Computed values

Co2W2CS (Pmn2_1), under uniaxial strain of +3% in the [010] direction by revTPSS => DOS within ~0.4 eV of EF 0.573 states/eV per atom
EuPdCd4 (Cmcm) by PBE+U => highest spin magnetic moment among all atomic sites 6.750 μ_B
ordered Sr0.5Ca0.5RuO3 (I-42m), biaxial ε∥ = -2.4%, (001) plane by r2SCAN meta-GGA => net magnetization 0.40 μB per atom
tantalum tungsten germanide (Ta2WGe6) (C222), under uniaxial strain of -4.5% in the [100] direction, other dimensions fixed by DFT (PBE) => DOS within ~0.2 eV of EF 0.306 states/eV per atom, elastic strain energy 32.93 meV/atom, σ_uniaxial (tensile > 0) -15.29 GPa
platinum palladium nickel germanide (PtPdNi2Ge4) (Pm) by r2SCAN meta-GGA => mean atomic volume 14.9 Å³/atom
MgO (Pm-3n) by r2SCAN meta-GGA => energy relative to wurtzite 85.62 meV/atom
Sr4ScNbS8 (C2/m) by MACE-MPA-0 (machine-learned potential) => bulk modulus B0 55 GPa
potassium magnesium hafnium oxide (K2MgHfO4) (C2/m), under uniaxial strain of -1% in the [001] direction by DFT (PBEsol) => calculated band gap Eg 3.69 eV
Nb2CoCuSn2 (P3m1), +4.5% uniaxial strain along [1-100] by DFT (PBEsol) => mean transverse strain ε_trans -2.693 %
ordered InP0.2As0.4Sb0.4 (Imm2) by DFT (PBE) => a 4.471 Å, cell length b 22.32 Å, cell parameter along the c axis 6.319 Å, theoretical density 5.259 g cm⁻³, average nearest-neighbor distance 2.681 Å, minimum distance from Sb to its nearest neighbors 2.828 Å
MgZnO2 (P3m1) by PBEsol+D3(BJ) (remark: doubtful: it includes the strain energy of another functional's geometry) => E_form -2.10 eV/atom
layered perovskite RuSr2O4 by LAK => net magnetization 0.29 μB per atom
WSeTe, nanosheet by HSE06 hybrid DFT => calculated minimum direct energy gap 1.822 eV
CdZn4Se5 (R3m) by DFT (PBEsol) => E_form -0.63 eV/atom
TaRe intermetallic (Cmmm) by DFT-LDA => mean atomic volume 15.6 Å³/atom
Sr2SCl2 (Ibam) by MACE-MPA-0 (machine-learned potential) => frequency of the lowest Γ-point optical mode (negative values denote imaginary frequencies) -44.63 1/cm
TlSe-type InKS2 by DFT (PBEsol) => Debye temperature (elastic) 232.4 K
YNbO4 (P21), +0.75% uniaxial strain along [001] by DFT (PBEsol) => a 5.157 Å, cell length b 5.170 Å, cell parameter along the c axis 5.376 Å, theoretical density 5.753 g cm⁻³, average nearest-neighbor distance 2.014 Å, minimum distance from Nb to its nearest neighbors 1.914 Å; vs experiment: unstrained YNbO4 (β-fergusonite, C2/c): density = 5.57 g/cm³ (calculated from cell)
ordered In0.5Al0.5P (P-4m2), under uniaxial strain of -3% in the [001] direction, other dimensions fixed by GW (G0W0 from PBE) => calculated minimum direct energy gap 2.338 eV; vs experiment: In0.5Al0.5P (zincblende random alloy, F-43m): smallest direct gap = 2.6 eV (film, low-temperature optical absorption)
ordered W0.625Mo0.375 (P2), external pressure of 4 GPa by AM05 => mean atomic volume 15.4 Å³/atom
SiC (P-6m2), under uniaxial strain of -1% in the [1-100] direction by DFT (PBEsol) (remark: doubtful) => hole conductivity effective mass (directional harmonic mean) 0.724 m_e; vs experiment: unstrained SiC (6H, P63mc): hole mass = 1 m_e
GeAs2S2Te2 (Cm), external pressure of 2 GPa by DFT-LDA => calculated band gap Eg 0.00 eV
WMo3N2 (Imm2) by r2SCAN meta-GGA => calculated band gap Eg 0.00 eV
NaSn3 intermetallic (Pm-3m), under uniaxial strain of +1.2% in the [001] direction by DFT (PBE) => DOS within ~0.2 eV of EF 0.434 states/eV per atom